Simulation summary

At the DFT-PBEsol level, Zr6HfAl (space group P-6m2) shows a formation enthalpy of -0.12 eV per atom.
At the AM05 level, Ba<sub>2</sub>PbSrTe<sub>4</sub> (space group P2/m, #10) (remark: doubtful: it includes the strain energy of another functional's geometry) shows a formation enthalpy of -1.37 eV per atom.
At the HISS level, hcp gold shows a density of states within about 0.2 eV of the Fermi energy of 0.249 states/eV per atom.
At the rMS-RPBEl level, NiPdV<sub>4</sub> (space group Cmmm, #65) ((001)-plane biaxial strain: -3%) shows a density of states within about 0.2 eV of the Fermi energy of 1.017 states/eV per atom.
According to DFT-HSE06, Ba<sub>3</sub>Ca<sub>2</sub>S<sub>6</sub>Sr (space group Cm, #8) has a hole effective mass (harmonic mean over directions) of 0.618 mₑ and a ΔH<sub>mix</sub> relative to Ba<sub>2</sub>CaS<sub>3</sub> (P-3m1) and Sr<sub>2</sub>CaS<sub>3</sub> (P-3m1) of 6.925 meV per atom.
At the DFT-PBEsol level, CoCu5 (space group P4/mmm) shows a density of states within about 0.2 eV of the Fermi energy of 0.591 states/eV per atom, a degree of spin polarisation around E<sub>F</sub> of -49.11 % and a largest atomic spin magnetic moment of 1.608 Bohr magnetons.
At the evGW0@r²SCAN level, ordered CuIn<sub>0.5</sub>Ga<sub>0.5</sub>O<sub>2</sub> (space group C2/m, #12) shows a calculated E<sub>g</sub> (direct) of 2.163 eV.
At the MACE-MPA-0 (machine-learned potential) level, ditantalum silicide (space group P-3m1, #164) ((10-10) plane strained biaxially by -3%, remaining dimensions unchanged) shows a min. optical phonon freq. at Γ (imag. as negative) of 120.2 1/cm.
At the HSE06+D3(BJ) level, BrCl<sub>5</sub>Na<sub>2</sub>Th (space group Cm, #8) shows a K<sub>0</sub> of 14 GPa.
At the LDA+SOC level, SrLaIr (space group P3m1) shows a calculated E<sub>g</sub> of 0.00 eV.
At the r²SCAN+SOC level, Pd<sub>5</sub>Sn<sub>7</sub> (space group I4mm, #107) (uniaxial strain ε = -1.5% along [100]) shows a density of states within about 0.4 eV of the Fermi energy of 0.352 states/eV per atom.
According to M06-SX, LaNbSe<sub>4</sub> (space group P2/c, #13) has a calculated E<sub>g</sub> (direct) of 1.641 eV.
At the DFT-HSE06 level, GeKMg<sub>3</sub>P<sub>4</sub>Rb (space group P2, #3) (uniaxial strain ε = -2.4% along [001]) shows a cell volume per atom of 25.1 Å3/atom.
At the DFT-r2SCAN level, ordered Cs<sub>0.5</sub>Rb<sub>0.5</sub>YO<sub>2</sub> (space group P-6m2, #187) (at the lattice parameters of CsRbLa<sub>2</sub>O<sub>4</sub>) (remark: without LO-TO splitting) shows a highest Γ-point phonon frequency of 436 1/cm.
At the AM05 level, Ta2WCo (space group Fm-3m) shows a cell volume per atom of 15.2 Å3/atom.
According to HISS, layered perovskite strontium pyroniobate (space group Cmc2<sub>1</sub>, #36) has a cell volume per atom of 13.7 Å3/atom. Experiment gives it a volume of 13.58 Å³/atom (diffraction).
According to WC, rubidium hexafluorobromate(V) (space group R-3m, #166) ((10-10)-plane biaxial strain: +1.5%) (remark: without LO-TO splitting) has a highest Γ-point phonon frequency of 536 1/cm. In the lab, unstrained RbBrF6 (R-3) shows a highest zone-centre phonon of 564 cm⁻¹ (powder, Raman spectroscopy at room temperature).
At the DFT-r2SCAN level, ordered Mg<sub>0.2</sub>Cd<sub>0.4</sub>Zn<sub>0.4</sub>S (space group Imm2, #44) ((001) plane strained biaxially by +1%, remaining dimensions unchanged) shows an E<sub>strain</sub> of 1.944 meV per atom and a mean in-plane stress σ<sub>∥</sub> (positive = tensile) of 1.355 GPa.
At the DFT-HSE06 level, NiSi<sub>2</sub>Sr (space group R-3m, #166) shows a Debye temperature (elastic) of 418.1 K.
At the EAM (force field) level, Fe2Pd (space group Fd-3m) shows a longitudinal wave speed c<sub>L</sub> in a polycrystal of 5.550 km/s, a polycrystalline shear wave velocity of 2.849 km/s and a Debye temperature (elastic) of 405.8 K.
At the optPBE-vdW level, CeGa<sub>6</sub>Pd (space group P4/mmm, #123) shows a formation enthalpy of -0.45 eV per atom.
At the DFT (LDA) level, AgAs<sub>4</sub>Ba<sub>4</sub>Li<sub>3</sub> (space group Imm2, #44) (remark: doubtful: it includes the strain energy of another functional's geometry) shows a formation enthalpy of -0.97 eV per atom.
According to vdW-DF2, Al<sub>2</sub>Si (space group P4/nmm, #129) has a density of states within about 0.2 eV of the Fermi energy of 0.431 states/eV per atom.
At the DFT-HSE06 level, NbS<sub>5</sub>Se<sub>5</sub>Ti<sub>4</sub> (space group P3m1, #156) (remark: doubtful: it includes the strain energy of another functional's geometry) shows a formation enthalpy of -1.30 eV per atom.
According to DFT-HSE06, AlIn<sub>2</sub>N<sub>6</sub>Sc<sub>3</sub> (space group P-3m1, #164) has a calculated E<sub>g</sub> of 2.70 eV.
At the DFT-HSE06 level, CoZr<sub>5</sub> (space group P4/mmm, #123) shows a min. optical phonon freq. at Γ (imag. as negative) of 65.49 1/cm.
At the DFT-PBEsol level, HKSZn (space group R-3m, #166) shows a K<sub>0</sub> of 39 GPa.
According to DFT-HSE06, Ge<sub>2</sub>Sn (space group Pnnm, #58) has a cell volume per atom of 23.3 Å3/atom.
According to r²SCAN+D3(BJ), Al<sub>2</sub>O<sub>11</sub>Sn<sub>4</sub> (space group P-1, #2) has a min. optical phonon freq. at Γ (imag. as negative) of 75.69 1/cm, an ε<sub>∞</sub> (isotropic average) of 3.527 and a directionally averaged long-wavelength refractive index of 1.878.
According to DFT (LDA), BaCuIrNi (space group R3m, #160) ((0001)-plane biaxial strain: +1.6%) has a cell volume per atom of 20.3 Å3/atom.
At the DD-RSH-CAM level, AcHgIO<sub>6</sub> (space group P312, #149) ((10-10)-plane biaxial strain: +3%) shows a calculated E<sub>g</sub> (direct) of 4.623 eV.
According to PET-OMAD-S (machine-learned potential), Li<sub>2</sub>PbSSe<sub>2</sub> (space group Cmc2<sub>1</sub>, #36) has a shear modulus (VRH average) of 11.45 GPa, a polycrystalline Young's modulus (Hill) of 30.14 GPa, a polycrystalline Poisson's ratio ν (Hill average) of 0.316, a longitudinal wave speed c<sub>L</sub> in a polycrystal of 3.051 km/s, a polycrystalline shear wave velocity of 1.582 km/s and a Debye temperature (elastic) of 180.6 K.